Compound; Space group; Case; measured; Theory; Result
orthorhombic Cu2HOI; Pnma; -; -; PBEsol; lowest optical phonon at the zone centre (negative if imaginary) -43.98 cm⁻¹
sphalerite zinc telluride; -; +1.5% equibiaxial strain in (001); unstrained ZnTe (F-43m): volume = 28.22 Å³/atom (diffraction); SCAN; volume 28 Å³/atom
AlBN2; R3m; +1% biaxial strain in the (0001) plane, other dimensions held; -; PBE0@PBE; theoretical band gap 5.1 eV
trigonal AlScN2; P-3m1; shear strain of +5.4% between the [1-100] and [0001] directions; -; PBE; theoretical smallest direct gap 1.252 eV